Computed values

formula; space group; case; observed; method; remark; result
MnFeO3; P21/m, #11; at 4 GPa; -; MGGAC; -; largest local spin magnetic moment μ_spin 3.826 Bohr magnetons
CoIrZrMg; P42/mmc, #131; -; -; GGA-PBEsol; -; atomic volume 15.2 A^3/atom
Cu2Ag2Pt3; C2/m, #12; -; -; MACE-MPA-0 (machine-learned potential); -; bulk elastic modulus 144 GPa
GeH2I2; C2/m; -; -; rVV10; doubtful: it relaxed to a cell whose proportions differ from the given one's by over 8%; electron effective mass m* 0.33 m_0
AlGaBP3; Cm, #8; -; -; MS0; doubtful; electron effective mass m* 0.37 m_0
PbCoS2; P4/nmm; spins alternating (100) planes; -; AM05; doubtful; magnetic moment 0.00 μB per atom
W2S3Se; R3m; R3m order with 15% unlike pairs; -; PET-OMAD-S+D3(BJ) (machine-learned potential); -; E_f -0.91 eV per atom
BST50 (BaSrTi2O6); Cm, #8; -; BaSrTi2O6 (alloy, Pm-3m): smallest direct gap = 3.96 eV (film, optical transmittance); HSEsol; -; computed minimum direct energy gap 3.667 eV
A-site-ordered perovskite Cu3V4YO12; -; -; -; PET-OMat-S (machine-learned potential); without LO-TO splitting; top zone-centre optical mode 586 cm^-1
Pt4Ru4Mo4W3Ta; Immm, #71; biaxially strained by -4.5% in the (001) plane; -; HSE06; -; computed energy gap 0.00 eV
Ni3Pt3Ge4; Cm, #8; at 5 GPa; -; r²SCAN; -; N(E) within ~0.2 eV of EF 0.403 states/eV per atom
Ga4Cu4Pd4Ti2ZrHf; I-42m, #121; -; -; OFR2; -; N(E) within ~0.4 eV of EF 0.432 states/eV per atom
Zn12Cr; Im-3, #204; -; -; SevenNet-l3i5 (machine-learned potential); not the ground state; atomic volume 15.4 A^3/atom
Sc5SnS4; I4/m; -; -; PET-OMat-S (machine-learned potential); -; bulk elastic modulus 88 GPa
Si2CGe; Pmc21; -; -; r²SCAN; -; "lattice parameter along the a axis 3.440 angstrom; unit-cell edge length b 6.092 angstrom; length of lattice vector c 5.723 angstrom; density ρ 3.900 g/cc; mean nearest-neighbour distance 2.036 angstrom; shortest C nearest-neighbour distance 1.917 angstrom"
RuScCa2O6; C2/m, #12; -; -; PBEsol+DMFT; -; "largest screened d-shell local moment in the paramagnetic phase 2.355 Bohr magnetons; maximum instantaneous local moment of a d shell 2.667 Bohr magnetons"
Ga6AlPSb6; Imm2; -; -; r²SCAN; -; atomic volume 27.5 A^3/atom
RhPdSr6Ba4; Pmmm, #47; -; -; MACE-MPA-0 (machine-learned potential); without LO-TO splitting; top zone-centre optical mode 137 cm^-1
MgHgZnTe3; Imm2; +3.6% shear strain between [010] and [001]; -; HSE06; -; "mean nearest-neighbour distance 2.733 angstrom; shortest Mg nearest-neighbour distance 2.765 angstrom; longest Mg bond length in the first coordination shell 2.797 angstrom"
TlRhNbLi; F-43m, #216; -; -; MS0; doubtful; electron effective mass m* 0.75 m_0
TaBiPb2O6; C2/m, #12; biaxially strained by -2% in the (100) plane; -; GGA-PBEsol; -; atomic volume 14.5 A^3/atom
GaIn2Zn2Ge; P1, #1; -; -; PET-MAD-S 1.6 (machine-learned potential); doubtful; E_f 0.10 eV per atom
W2TaSe4Te2; P3m1; -; -; mBEEF; -; N(E) within ~0.2 eV of EF 0.520 states/eV per atom
Al2FeV3C2; P3m1, #156; -; -; PET-OMat-S (machine-learned potential); -; bulk elastic modulus 165 GPa
AlGa3BAs5; R3m, #160; -; -; LDA; -; E_f -0.17 eV per atom
Sn2RbCsO3; R-3m, #166; -; -; r²SCAN; -; "strong-absorption onset (α = 10 μm⁻¹) 2.913 eV; R(589 nm) 15.22 %; refractive index n (λ = 589 nm) 2.252; k (589 nm) 0.222; refractive index n (λ = 193 nm) 1.512; k (193 nm) 0.605"
CdCu4Zr; F-43m, #216; -; -; GGA-PBEsol; -; bulk elastic modulus 147 GPa
TaSe2; R-3m; -0.8% biaxial strain in the (0001) plane; -; r2SCAN+D3(BJ); -; out-of-plane strain ε⊥ for the (0001) orientation 0.357 %
Ga5FeTa; P4/mmm, #123; biaxially strained by -2.25% in the (001) plane; -; rSCAN; -; "R(589 nm) 49.17 %; refractive index n (λ = 589 nm) 3.269; k (589 nm) 2.739; refractive index n (λ = 193 nm) 1.648; k (193 nm) 3.155"
GaAl3N3P; Cm, #8; -; -; r²SCAN; -; "density ρ 3.665 g/cc; mean nearest-neighbour distance 1.959 angstrom; lattice parameter along the a axis 10.70 angstrom; unit-cell edge length b 6.576 angstrom; length of lattice vector c 7.812 angstrom; lattice angle β of the conventional cell 132.5 degrees"
Pt2UP2; P4/nmm, #129; -; -; GGA-PBEsol; -; largest local spin magnetic moment μ_spin 2.159 Bohr magnetons
InMnAgTe3; Cm, #8; collinear up-up-down state; -; TASK; -; largest local spin magnetic moment μ_spin 4.395 Bohr magnetons